We ran MACE-MPA-0 (machine-learned potential) on Mg6CdZnTe8 (magnesium cadmium zinc telluride) (space group P4/mmm) and found that its V/N is 26.9 Å³/atom.
We ran r2SCAN on Fe2P-type dipalladium silicide and found that its E_form is -0.68 eV per atom. Experimentally, it has a formation enthalpy of -240 kJ/mol (298 K).
We ran r2SCAN on Ca2AgCuAs2 (space group P-6m2) (remark: without LO-TO splitting) and found that its highest Γ-point phonon frequency is 241 cm-1.
When M'-YTaO4 (space group P2/c) (-2% biaxial strain in the (100) plane) is calculated with PBEsol, the V/N is 11.8 Å³/atom. As measured, unstrained YTaO4 (P2/c) has a volume of 12.22 Å³/atom (diffraction).
We ran PBEsol+D3(BJ) on Cd2Hg2S3Te (space group Pm) and found that its V/N is 26.3 Å³/atom.
We ran HSE06 on Cd3HgZn2Se6 (cadmium mercury zinc selenide) (space group Cm) and found that its mass density is 5.861 g/cm³, its mean nearest-neighbour distance is 2.549 Å, its cell length a is 18.51 Å, its unit-cell parameter b is 4.231 Å, its lattice parameter c is 8.489 Å and its lattice parameter β (conventional cell) is 103.2 degrees.
We ran PBEsol on Al5P2Sb3 (space group C2) and found that its E_form is -0.27 eV per atom.
We ran HSE06 on intermetallic Nb8V (space group I4/mmm) and found that its computed bandgap is 0.00 eV.
We ran PET-OMAD-S (machine-learned potential) on YAgS2 (yttrium silver sulfide) (space group C2/m) and found that its E_form is -1.37 eV per atom.
When RbLiGa2S4 (rubidium lithium gallium sulfide) (space group I-4) (biaxial ε∥ = +2%, (100) plane) is calculated with PBEsol, the computed bandgap is 2.29 eV.
We ran LDA on Mg4GeSe3S2 (space group Cm) and found that its formation energy referenced to the I4 phases of Mg4GeS5 and Mg4GeSe5 is 9.741 meV/atom.
We ran r2SCAN+SOC on PbGa2Te4 (lead gallium telluride) (space group Cccm) and found that its V/N is 32.8 Å³/atom.